Simulation summary

formula	space group	case	experimental value	theory	remark	result
Ti3C2Ge	P63/mmc, No. 194	under an applied pressure of 3 GPa	-	r²SCAN	-	average DOS within approximately ±0.4 eV of the Fermi level 0.298 states/eV per atom
ZnHg	R-3m, No. 166	-	-	GGA-PBE	-	average DOS within approximately ±0.2 eV of the Fermi level 0.334 states/eV per atom; average Fermi velocity 13.23 10⁵ m/s
Sc5N4P	R-3m, No. 166	-	-	GGA-PBE	-	cell volume per atom 12.7 A^3/atom
BaCaZr2O6	Fm-3m	-	-	GGA-PBEsol	doubtful	hole effective mass (harmonic mean over directions) 1.214 m_e
hcp magnesium	P63/mmc, No. 194	-	volume 23.79 Å³/atom (diffraction)	PBE+D2	-	cell volume per atom 20.8 A^3/atom
SrGeTeSe6	P312, No. 149	-	-	LDA	doubtful: it includes the strain energy of another functional's geometry	E_f -0.27 eV atom⁻¹
trigonal lithium hexafluorozirconate	-	biaxial ε∥ = -0.5%, (0001) plane	-	GGA-PBEsol	doubtful	hole effective mass (harmonic mean over directions) 4.062 m_e
NiSr2TeO6	I4/m, No. 87	-	NiSr2TeO6 (C2/m): band gap 3.97 eV (powder, diffuse reflectance)	GGA-PBE	not the ground state	theoretical E_gap 0.43 eV
AlGaIn2P4	Cm, No. 8	-	-	r²SCAN	-	average P-site bond length (4 nearest neighbors) 2.459 Å
BiOI (bismuth oxide iodide)	Pnma, No. 62	-	BiOI (P4/nmm): smallest direct gap 1.94 eV (298 K, optical absorption)	HSE06@PBE	-	theoretical smallest direct gap 2.946 eV
AlIn3Cu4O8	C2/m, No. 12	-	-	MACE-MPA-0+D3(BJ) (machine-learned potential)	-	E_f -1.47 eV atom⁻¹
VCuS2	P-3m1, No. 164	-	-	GGA-PBEsol	not the ground state	average DOS within approximately ±0.2 eV of the Fermi level 0.985 states/eV per atom; average Fermi velocity 1.339 10⁵ m/s; spin polarization ratio near the Fermi energy 87.21 %; largest atomic spin magnetic moment 1.669 μ_B
cubic PTO	-	-	-	GW (G0W0@PBE)	-	theoretical smallest direct gap 2.840 eV
TiHfSr2O6	P4mm, No. 99	biaxial ε∥ = +3%, (001) plane	-	GGA-PBEsol	-	unit-cell parameter a 5.793 Å; c 4.010 Å; calculated density 6.139 g/cm^3; mean nearest-neighbor separation 2.109 Å; shortest bond length from Sr to its first coordination sphere 2.739 Å; distance from Sr to its farthest first-shell neighbor 3.001 Å
Cd4Se3Te	Cm	-	-	r²SCAN	-	average electron effective mass 0.09 m_e
α-lithium aluminum oxide	-	under an applied pressure of 3 GPa	LiAlO2 (P41212) at ambient pressure: volume 10.52 Å³/atom (diffraction)	PBE+D3	-	cell volume per atom 7.9 A^3/atom